DFT results

PBE gives the tantalum iridium silicide TaIrSi in Pnma (spin polarisation off) a bulk modulus of 259 GPa.

r²SCAN+rVV10 predicts that ThUSb2As2 in I4mm has a density of 9.30 g/cm³, an energy above competing phases of 46 meV/atom, a cohesive energy of 4.93 eV/atom and a states at Fermi level of 0.33 per eV per atom.

r2SCAN predicts that MgRhIn in Pmmm has a formation energy of -0.49 eV per atom.

r²SCAN+U predicts that the cadmium iron chromium oxide CdFe2CrO6 in P1 has a density of 5.78 g/cm³ and an energy above competing phases of 74 meV/atom.

r2SCAN predicts that the lanthanum copper rhodium oxide La2CuRhO6 in P2_1/c has a density of 7.34 g/cm³, an energy above competing phases of 0 meV/atom, a cohesive energy of 5.75 eV/atom and a states at Fermi level of 0.03 per eV per atom.

r2SCAN gives the silver tantalum oxide AgTaO3 in P-62m a volume of 14.3 Å³ per atom. In experiments on AgTaO3 (R3c), the volume is 12.10 Å³/atom (diffraction).

r2SCAN gives the Ca-Mg compound Ca3Mg in P4/mmm a magnetic moment of 0.00 μB per atom.

r²SCAN+U gives LuCoF6 in P-1 a volume of 14.4 Å³ per atom.

r²SCAN+rVV10 gives the sodium technetium iodide Na2TcI6 in C2/m a calculated least direct gap of 1.17 eV.

r²SCAN+rVV10 predicts that the cesium silver gold chloride Cs2AgAuCl6 in P-1 has a formation energy of -1.31 eV per atom.

r²SCAN+U predicts that the lithium magnesium chromium oxide Li2MgCr2O5 in C2 has a largest atomic moment of 2.43 μB, a magnetisation of 0.00 T and a lead of parallel spins over the best other order of -39.6 meV per magnetic atom.

PBE gives KAg2InSb2 in P21/m a formation energy of -0.14 eV per atom.

r²SCAN+U predicts that the strontium vanadium tungsten oxide Sr2VWO6 in I4/m has a largest atomic moment of 1.49 μB, a magnetisation of 0.00 T and a lead of parallel spins over the best other order of -29 meV per magnetic atom.

rev-vdW-DF2 gives RbC8I in Imm2 a volume of 16.4 Å³ per atom.

r2SCAN gives the cobalt aluminum silicide CoAlSi in Pnma a formation energy of -0.39 eV per atom.

r²SCAN+U predicts that the manganese iron chromium oxide Mn2FeCr3O8 in R-3m has a density of 4.92 g/cm³ and an energy above competing phases of 3 meV/atom.